{"formula": "ScZrBi", "sg": "I4/mmm", "xc": "WC", "theoretical band gap [eV]": 0.00}
{"formula": "InGaAlSb3", "sg": "Cm", "xc": "HSE06", "remark": "doubtful: it includes the strain energy of another functional's geometry", "energy of mixing from Ga2AlSb3 and In2AlSb3 in the Cm structure [meV/atom]": 4.668}
{"formula": "layered hexagonal MgMoN₂", "case": "uniaxial strain ∥ [0001]: +1%", "lab value": "unstrained MgMoN2 (P63/mmc): volume = 9.68 Å³/atom (298 K, diffraction)", "xc": "BEEF-vdW", "volume [Å³/atom]": 9.9}
{"formula": "rhombohedral Hf₂AlC", "sg": "R3̄m", "case": "lattice parameters set to Hf₂GaC values", "xc": "HSE06", "density of states within about 0.2 eV of the Fermi level [states/eV per atom]": 0.226, "mean Fermi velocity [10⁵ m/s]": 6.367}